DFT results

Calculations on BrI2NbO (C2/m, No. 12) (at 4 GPa) with MS2 yield a calculated minimum direct energy gap of 0.976 eV. Calculations on In6PAs5 (R3) with PBE0 yield a calculated minimum direct energy gap of 1.158 eV and a median photon energy of the optical transitions of 4.678 eV. Calculations on As4Mg2SiSn (I-4, No. 82) (-2% biaxial strain in the (100) plane) with mTASK yield a calculated minimum direct energy gap of 2.551 eV. With TASK, we obtain for AgBCdHgSe4 (I-4, No. 82) (+3% uniaxial strain along [100]) a calculated minimum direct energy gap of 0.695 eV. Calculations on BeSeTeZn (Pmm2, No. 25) (-1% biaxial strain in the (010) plane) with hybrid DFT (HSE06) yield a calculated minimum direct energy gap of 2.233 eV. With revTPSS, we obtain for Ac2HfN2S2 (I4/mmm, No. 139) a calculated minimum direct energy gap of 1.046 eV. With DSH, we obtain for At2HLa (R3m, No. 160) (on the lattice of LaFAt2) a calculated minimum direct energy gap of 4.227 eV. With HISS, we obtain for C3H12AlN (R3m, No. 160) (at 1 GPa) a calculated minimum direct energy gap of 7.441 eV. With CAM-B3LYP, we obtain for Zn3SiSe2F6 (P-3m1) (on the lattice of Zn3SiS2F6) a calculated minimum direct energy gap of 7.098 eV. With DD-PBE0, we obtain for Li2NaO9Ta3 (P-3m1, No. 164) a calculated minimum direct energy gap of 4.097 eV. With GW (G₀W₀@PBE), we obtain for Ga4Al2P3As3 (Pm) a calculated minimum direct energy gap of 1.816 eV. With HSE06+D3, we obtain for γ-GaSe (R3m) (+0.8% uniaxial strain along [1-100]) a calculated minimum direct energy gap of 1.825 eV, an E_strained − E_unstrained of 0.351 meV per atom and a uniaxial stress σ (positive in tension) of 0.775 GPa. In the lab, unstrained GaSe (R3m) shows a band gap of 2.0 eV. Calculations on O6TeW (Cmmm, No. 65) (+1.6% biaxial strain in the (100) plane, other dimensions held) with PBE0@PBE yield a calculated minimum direct energy gap of 3.199 eV. Calculations on Cd2Mg2S5Zn (R3m, No. 160) (on the lattice of Mg2Cd2ZnSe5) with DFT (PBEsol) yield a calculated minimum direct energy gap of 1.027 eV. Calculations on AsGa5InSb5 (P3m1, No. 156) with TASK yield a calculated minimum direct energy gap of 0.588 eV. Calculations on Ag2O4SiZn (I-4, No. 82) with r2SCAN0 yield a calculated minimum direct energy gap of 3.524 eV and a median photon energy of the optical transitions of 11.49 eV. With HSE06+D3, we obtain for C9H7N5 (P-1, No. 2) (at 3 GPa) a calculated minimum direct energy gap of 4.549 eV. With HSE06@PBE, we obtain for CCdFKO3 (P-6m2, No. 187) (at 3 GPa) a calculated minimum direct energy gap of 3.975 eV. Measurements on CCdFKO3 (P-6m2) at ambient pressure find an optical gap of 5.11 eV (powder, diffuse reflectance). Calculations on BCuS2 (P21, No. 4) (+1.5% uniaxial strain along [001]) with DD-RSH-CAM yield a calculated minimum direct energy gap of 2.645 eV. In the lab, unstrained BCuS2 (I-42d) shows a band gap of 3.61 eV (powder, UV-Vis diffuse reflectance). Calculations on GeMg2SiSr2 (Pmc21, No. 26) with AK13 yield a calculated minimum direct energy gap of 0.735 eV. Calculations on wurtzite GaAs (P63mc) (+3.6% shear strain between [0001] and [1-100]) with hybrid DFT (HSE06) yield a calculated minimum direct energy gap of 1.268 eV, a median photon energy of the optical transitions of 4.731 eV, an E_strained − E_unstrained of 3.606 meV per atom and a shearing stress of 1.401 GPa. In experiments on unstrained GaAs (cubic, F-43m), the band gap is 1.42 eV (direct). With hybrid DFT (HSE06), we obtain for Al2BaO6Pb (R-3, No. 148) a calculated minimum direct energy gap of 4.557 eV and a directionally averaged hole effective mass (harmonic mean) of 1.508 m₀. With HSE06+D3, we obtain for GaIn3SSe2Te (P2/m, No. 10) a calculated minimum direct energy gap of 1.190 eV. Calculations on HfW2Se8 (P-3m1) with HSE06+D3(BJ) yield a calculated minimum direct energy gap of 0.911 eV and a directionally averaged hole effective mass (harmonic mean) of 0.489 m₀.